AlAg (P4/mmm)
functional: DFT-PBEsol
N(E) within ~0.4 eV of EF: 0.360 states/eV per atom
directionally averaged bare plasma frequency: 8.375 eV
unscreened plasma energy in the basal plane: 8.370 eV
bare c-axis plasma frequency ωp,c: 8.386 eV
orientation-averaged ρλ product: 8.009 10⁻¹⁶ Ω m²
basal-plane ρλ: 7.863 10⁻¹⁶ Ω m²

HfTiO4 (#5)
functional: SCAN
calculated VBM–CBM gap: 2.9 eV
experiment: HfTiO4 (orthorhombic, Pbcn): optical gap 3.42 eV (nanostructure, nanocrystalline sputtered film, allowed indirect transition, optical transmission)

W4GaS8 (#216)
functional: PET-MAD-S 1.6 (machine-learned potential)
average volume per atom: 18 Å^3/atom

MoVS2Se2 (P3m1), neutral Se vacancy (next to 3 V), 24-atom cell, from the pure elements
functional: PBE+D3(BJ)
defect formation energy: 1.8 eV

CaCd2As2(11-20) slab (#164), 8.9 Å film
functional: DFT-PBE
γ_surf: 0.6 J m-2

Cd2HgSTe2(010) slab (#44), 8.9 Å film
functional: HSE06@PBE
calculated VBM–CBM gap: 1.4 eV

monoclinic GeP
functional: PBE0@PBE
calculated VBM–CBM gap: 1.6 eV
experiment: band gap 0.9 eV

Ga2TeSe (#160), two-dimensional crystal, 1 layer
functional: HSE06@PBE
calculated VBM–CBM gap: 1.9 eV
experiment: GaTe0.5Se0.5 (alloy, monoclinic, C2/m): band gap 1.8 eV (nanostructure, photoluminescence)

TiTaAlC (P-3m1), neutral C vacancy (next to 6 Ti), 32-atom cell
functional: DFT-PBEsol
mean outward displacement of first-shell atoms from the defect site: 0.069 angstrom
maximum host-atom displacement: 0.069 angstrom

InBP2 (R3m), Te substituting for P (4-fold site), 1 in 14
functional: AM05
remark: doubtful: it includes the strain energy of another functional's geometry
ΔE_sub: 1.8 eV

Si2CGe (Cm), (010) surface, 3.4 Å film
functional: DFT (LDA)
ionisation energy: 5.1 eV

Sb4Se3S3 (#10), two-dimensional crystal, 1 layer
functional: DFT-HSE06
calculated direct band gap: 1.270 eV
experiment: Sb4Se3S3 (alloy, Pnma): band gap 1.33 eV (nanostructure, optical absorption)

thenardite (Na2SO4) (Fddd), (001) surface, 6.2 Å film
functional: DFT-PBE
electron affinity (EA): 2.4 eV

Nb2WMo2(0001) slab (#166), 13.8 Å film
functional: DFT-PBEsol
calculated VBM–CBM gap: 0.0 eV

InGaAsBi(11-20) slab (#160), 11.0 Å film
functional: PBEsol+D3(BJ)
electron affinity (EA): 4.1 eV

TaW3GeSi7 (Cm)
functional: DFT-r2SCAN
a: 8.565 angstrom
cell parameter along the b axis: 3.234 angstrom
c: 12.56 angstrom
lattice angle β of the conventional cell: 106.9 deg